Ga<sub>4</sub>P<sub>2</sub>AsSb (Amm2, No. 38) | GFN1-xTB (tight binding) | volume: 24 Å³ per atom
trigonal Se, (0001) biaxial strain, ε = -1% | PBE+D3(BJ) | volume: 24 Å³ per atom [lab value: unstrained Se (P3221): volume = 27.10 Å³/atom (diffraction)]